DFT results

We ran HSE06+D3 on TiS2Cl2 (C2/m) and found that its computed smallest direct band-gap energy E<sub>g</sub>,dir is 1.92 eV, its density is 2.99 g/cm³ and its formation energy with respect to competing phases is 22 meV per atom. When Cu on B in OFF-type silica with 4 Ge is calculated with our DFT code (PBE-D4), the E<sub>b</sub>(N<sub>2</sub>) is 82.9 kJ/mol, the E<sub>b</sub>(CO<sub>2</sub>) is 46.2 kJ/mol, the density is 1.96 g/cm³ and the limiting pore aperture is 5.8 angstrom. We ran r2SCAN+rVV10 on the (100) surface plane of O<sub>5</sub>Pb<sub>2</sub>Te (C2/c, No. 15) and found that its surface energy per unit area is 0.51 J m⁻². When alpha-gold monoselenide is calculated with r2SCAN+D4, the enthalpy of formation is -0.11 eV/atom. In the lab, AuSe (β, C2/m) shows a formation enthalpy of -3.9 kJ/mol (298 K). When Ba<sub>2</sub>LaO<sub>5</sub>Sc (Ima2, No. 46) is calculated with DFT-r2SCAN, the magnetization M is 0.00 μ_B/atom. We ran our DFT code (r2SCAN, Freysoldt) on threefold-coordinated oxygen vacancy adjacent to Ti in HfO<sub>2</sub> at Δμ(O) = −1.6 eV (remark: Fermi level 2 eV below the conduction edge) and found that its energy cost of forming the defect is 4.06 eV. We ran RPBE on the (110) surface plane of Ba<sub>2</sub>Sb (I4/mmm, No. 139) (remark: on (110), nearest to Ba) and found that its dissociative adsorption barrier of gas-phase NH<sub>3</sub> (RPBE) is 0.42 eV, its activation barrier E<sub>a</sub> for NH<sub>3</sub>(ads) dissociation calculated with the RPBE functional is 1.00 eV, its transition-state energy E<sub>TS</sub> for dissociative adsorption of NH<sub>3</sub> with the RPBE functional is 0.42 eV and its RPBE energy of NH<sub>3</sub> fragments coadsorbed on neighboring sites is -1.52 eV. We ran DFT-r2SCAN on Cs2SrH4 (I4/mmm) and found that its magnetization M is 0.00 μ_B/atom. We ran our DFT code (LDA) on the Si(111) surface with 2/3 ML I and 1/3 ML CN at a strain of −2% (remark: counted from the hydrogen-terminated face) and found that its Δ(surface stress) is -0.936 N/m. We ran VASP (RPBE) on Rh-covered Ru(0001) and found that its minimum energy change for swapping with a second-layer atom is 0.35 eV, its energy of adsorbed OH above the scaling-relation value is 0.01 eV and its overpotential for O₂ reduction is 1.16 V. We ran DFT-r2SCAN on dilithium metasilicate (Li<sub>2</sub>SiO<sub>3</sub>) (Cmc2<sub>1</sub>, No. 36) and found that its density is 2.55 g/cm³, its formation energy with respect to competing phases is -42 meV per atom and its cohesive energy E<sub>c</sub> is 5.46 eV/atom. In experiments on it, the density is 2.52 g/cm³ (298 K). When the (111) surface plane of LaPt (Pmma, No. 51) is calculated with r2SCAN+rVV10, the surface energy per unit area is 1.05 J m⁻². We ran DFT-r2SCAN on K<sub>4</sub>O<sub>5</sub>U (P-1, No. 2) and found that its magnetization M is 0.00 μ_B/atom. We ran DFT-PBE on LaPbRh (P-62m, No. 189) and found that its density is 10.18 g/cm³, its formation energy with respect to competing phases is -60 meV per atom, its cohesive energy E<sub>c</sub> is 4.96 eV/atom and its Fermi-level density of states is 1.08 per eV per atom. When PbSb2O6-type calcium metaantimonate (P-31m, No. 162) is calculated with DFT-r2SCAN, the atomic volume is 13.4 Å³ per atom. In experiments on it, the volume is 13.27 Å³/atom (294 K, diffraction). We ran PySCF (PBE-D3) on CF<sub>3</sub>PH<sub>2</sub>/Si(100) (Ge–Ge dimer site, strain ε = −2%) and found that its binding energy for nondissociative adsorption is 0.745 eV, its H-transfer barrier is 0.469 eV, its binding energy of the dissociated molecule is 1.98 eV and its energy release on dissociation of the adsorbed molecule is 1.24 eV.